Within BEEF-vdW, the tetragonal NiPtFe$_2$(100) surface (I4/mmm) (7.3 Å thick) is found to have a work function φ of 4.89 eV.
Within WC, phosphorus incorporated on the tellurium sublattice (P$_{Te}$) in tetragonal GaHg$_2$AgTe$_4$ (I$\bar{4}$2m) (1/16 substitution) (remark: doubtful: it includes the strain energy of another functional's geometry) is found to have a substitution energy of 0.55 eV.
the monoclinic Ag$_5$Pt$_2$(100) surface (C2/m) (8.9 Å thick) was studied in DFT-LDA (remark: doubtful), where its density of electronic states g(E) within roughly 0.2 eV on either side of the Fermi level equals 0.315 states/eV per atom.
A neutral Se-on-Sn antisite (next to 5 S and 1 Se) in W2Sn2S7Se (Cm) (36-atom cell) was studied in HSE06 hybrid DFT, where its density of electronic states g(E) within roughly 0.4 eV on either side of the Fermi level equals 0.199 states/eV per atom.
the rhombohedral Ge$_2$HfTiO$_6$(11$\bar{2}$0) surface (R3m) (5.6 Å thick) was studied in MACE-MPA-0 (machine-learned potential), where its surface energy γ equals 0.41 J/m2.
orthorhombic GaZr$_3$C (Cmcm) was studied in TM, where its density of electronic states g(E) within roughly 0.4 eV on either side of the Fermi level equals 0.667 states/eV per atom.
In experiments on bulk TiAl (P4/mmm), the band gap is 0 eV (metallic, no gap). The (0001) surface of TiAl (R-3m) (9.1 Å film) was studied in HSE06 hybrid DFT, where its computed electronic band gap equals 0.00 eV.
the rhombohedral HoKS$_2$(11$\bar{2}$0) surface (R$\bar{3}$m) (4.0 Å thick) was studied in HSE06 hybrid DFT (remark: not the ground state), where its magnetic moment per atom equals 1.00 μ_B/atom.
Ag substituting for Ni in PtNi2Cu5 (Pbam) (1 in 8) was studied in TM, where its density of electronic states g(E) within roughly 0.4 eV on either side of the Fermi level equals 0.753 states/eV per atom.
Within DFT (PBEsol), a neutral nickel-site vacancy (V$_{Ni}$) in cubic GaNi$_4$Zr (F$\bar{4}$3m) (24-atom simulation cell, with respect to the elemental phases) is found to have an energy of formation of 1.49 eV.
The (001) surface of RbSnCl2I (P21/m) (8.2 Å film) was studied in PET-MAD-S 1.6 (machine-learned potential), where its surface energy γ equals 0.07 J/m2.
cubic MnZrBa$_2$O$_6$ (Fm$\bar{3}$m) was studied in DFT (PBEsol) (remark: not the ground state; doubtful), where its harmonic average of the effective mass of holes over crystal directions equals 3.417 m₀.
Aluminum incorporated on the silicon sublattice (Al$_{Si}$) in tetragonal Fe$_2$CaSi$_2$ (I4/mmm) (1/10 substitution) was studied in r2SCAN meta-GGA, where its a-axis lattice constant equals 3.846 angstrom, its c-axis lattice parameter equals 10.62 angstrom, its ⟨d⟩ from the doped site to its 4 NNs equals 2.437 angstrom and its relative change in volume per atom equals 0.703 %.
La2Pd2Bi (P4/mbm) was studied in TASK, where its density of electronic states g(E) within roughly 0.4 eV on either side of the Fermi level equals 0.510 states/eV per atom.
B2Al8P2SbAs7 (Pm) was studied in r2SCAN meta-GGA, where its ΔE$_{mix}$ vs. R3m BAl$_4$PSb$_4$ and R3m BAl$_4$PAs$_4$ equals 30.19 meV per atom.
Within HISS, the monoclinic Zn$_2$MgO$_3$(010) surface (Cc) (4.8 Å thick) (remark: doubtful: it includes the strain energy of another functional's geometry) is found to have a surface energy γ of 1.31 J/m2.
Within MS2, monoclinic Ge$_2$SnSiC$_6$ (Cm) (remark: doubtful: it includes the strain energy of another functional's geometry) is found to have a formation energy from the elements of 0.81 eV per atom.
The neutral hydrogen interstitial (H$_{i}$) in hexagonal Ti$_3$HfC$_2$ (P6$_3$/mmc) (48-atom simulation cell, with respect to the elemental phases) was studied in HSE06 hybrid DFT (remark: doubtful: it includes the strain energy of another functional's geometry), where its energy of formation equals -0.69 eV.
A neutral bromine self-interstitial (Br$_{i}$) in trigonal mercury(II) bromide (P$\bar{3}$m1) (bromine-rich, 27 atoms/cell) was studied in HSE06+D3(BJ) (remark: doubtful: it includes the strain energy of another functional's geometry), where its energy of formation equals 1.38 eV.
Within SevenNet-l3i5 (machine-learned potential), the orthorhombic VMnSb$_2$O$_8$(100) surface (Cmmm) (9.7 Å thick) is found to have a surface energy γ of 0.92 J/m2.
Within r2SCAN meta-GGA, aluminum incorporated on the tantalum sublattice (Al$_{Ta}$) in L12 Co$_3$Ta (1/8 substitution) is found to have a density of electronic states g(E) within roughly 0.4 eV on either side of the Fermi level of 0.896 states/eV per atom.
Ca6S2OCl6 (P-31m) was studied in MACE-MPA-0+D3(BJ) (machine-learned potential), where its arithmetic mean of the Voigt and Reuss shear moduli equals 15.86 GPa, its Young's modulus (Voigt–Reuss–Hill average) equals 40.10 GPa, its highest Γ-point phonon frequency of the simulation cell equals 314.9 1/cm, its ΔE$_{mix}$ vs. P$\bar{3}$m1 Ca$_2$SCl$_2$ and P$\bar{3}$m1 Ca$_2$OCl$_2$ equals 23.00 meV per atom and its VRH Poisson's ratio equals 0.264.
A neutral hydrogen-site vacancy (V$_{H}$) in antiperovskite Na$_3$TeH (cell size N$_{atoms}$ = 40) was studied in DFT (PBEsol), where its computed widest gap in the density of states around E$_F$ equals 1.262 eV and its computed energy gap between occupied and unoccupied states equals 0.373 eV.
orthorhombic Co$_2$FeGe$_2$ (Pmma) was studied in OFR2, where its magnetic moment per atom equals 0.56 μ_B/atom.